Calculated properties

Q: What does GFN1-xTB (tight binding) give for Ga3In2As4Sb in R3m ((0001) in-plane biaxial strain of +2%)?
A: The volume is 26.6 Å³ per atom.

Q: What does SevenNet-l3i5 (machine-learned potential) give for AlHg3La in I4mm ((001) in-plane biaxial strain of -1%)?
A: The volume is 24.9 Å³ per atom.

Task: estimate the rVV10 result for TaSnS3Se in P3m1.
Answer: volume 22.6 Å³ per atom

Q: What does HSE06 hybrid DFT give for Ag3Au2 in I4/mmm (pressure: 3 GPa)?
A: The volume is 17.3 Å³ per atom.

Q: What does MACE-MPA-0+D3(BJ) (machine-learned potential) give for Ga2PbCaO5 in Cm?
A: The volume is 13.2 Å³ per atom.

Task: estimate the Stillinger-Weber (force field) result for ordered Zn0.75Cd0.25Se in Amm2.
Answer: volume 26.4 Å³ per atom

Task: estimate the HISS result for HgS in P42/mnm.
Answer: volume 26.7 Å³ per atom
In experiments on HgS (F-43m), the volume is 25.05 Å³/atom (diffraction).

Task: estimate the GAM result for MoTiN in Imma.
Answer: volume 12.1 Å³ per atom

Task: estimate the DFT-LDA result for CuPt-ordered In0.5Al0.5P (pressure: 4 GPa).
Answer: volume 21.5 Å³ per atom

Task: estimate the HSE06 hybrid DFT result for potassium fluoride in Fm-3m.
Answer: volume 19.4 Å³ per atom
Measurements on it find a volume of 19.11 Å³/atom (diffraction).

Q: What does MACE-MPA-0 (machine-learned potential) give for ordered HgSe0.75S0.25 in Amm2?
A: The volume is 31.7 Å³ per atom.

Task: estimate the r2SCAN meta-GGA result for Ba2Ca2As2O in I4/mmm.
Answer: volume 27.0 Å³ per atom

Task: estimate the vdW-DF2 result for InB2AlP4 in Pm.
Answer: volume 18.8 Å³ per atom

Q: What does r2SCAN meta-GGA give for Al6As5Sb in P-4m2?
A: The volume is 23.9 Å³ per atom.

Task: estimate the SevenNet-l3i5 (machine-learned potential) result for RhSi2 in I4/mcm.
Answer: volume 14.2 Å³ per atom

Task: estimate the r2SCAN+rVV10 result for Al2Pt in I4/mcm.
Answer: volume 16.0 Å³ per atom
As measured, Al2Pt (Fm-3m) has a volume of 17.20 Å³/atom (diffraction).

Q: What does PET-OMat-S (machine-learned potential) give for Zr2NbC in Cmcm ((010) in-plane biaxial strain of +3%)?
A: The volume is 17.3 Å³ per atom.

Q: What does r2SCAN meta-GGA give for silver tantalate in C2/m ((010) in-plane biaxial strain of +1.6%)?
A: The volume is 14.5 Å³ per atom.
Measurements on unstrained AgTaO3 (R3c) find a volume of 12.10 Å³/atom (diffraction).

Q: What does DFT-LDA give for TiSeTe in F-43m?
A: The volume is 23.3 Å³ per atom.

Task: estimate the DFT (PBEsol) result for AsGa2Al2N5 in R3m.
Answer: volume 11.7 Å³ per atom

Task: estimate the r2SCAN meta-GGA result for K6OPo2 in P-3m1.
Answer: volume 34.4 Å³ per atom

Task: estimate the r2SCAN+D3(BJ)+SOC result for HgZr2ScN in P4/mmm.
Answer: volume 17.5 Å³ per atom

Q: What does DFT-LDA give for PbSH2 in Cm?
A: The volume is 18.5 Å³ per atom.

Task: estimate the r2SCAN meta-GGA result for Ag4Mg2Ca in I4/mmm.
Answer: volume 20.3 Å³ per atom

Task: estimate the DFT-LDA result for ordered Mg0.25Zn0.75S in P-43m ((001) in-plane biaxial strain of -4.5%).
Answer: volume 18.6 Å³ per atom

Task: estimate the SCAN+rVV10 result for vanadium aluminum carbide MAX phase.
Answer: volume 11.7 Å³ per atom

Task: estimate the MACE-MPA-0 (machine-learned potential) result for Ti7VC4 in R3m.
Answer: volume 13.0 Å³ per atom

Q: What does DFT (PBEsol) give for LiScAuIn in F-43m?
A: The volume is 17.6 Å³ per atom.

Task: estimate the DFT (PBEsol) result for LiKS in P63/mmc.
Answer: volume 22.2 Å³ per atom

Q: What does DFT (PBEsol) give for Hg4SSe2Te in Pmm2?
A: The volume is 29.2 Å³ per atom.

Task: estimate the HSE06 hybrid DFT result for SnPb2MgS4 in P2/m.
Answer: volume 23.9 Å³ per atom

Task: estimate the PET-OMAD-S (machine-learned potential) result for AuSb in Cmcm (remark: doubtful: it relaxed to a cell whose proportions differ from the given one's by over 8%).
Answer: volume 22.8 Å³ per atom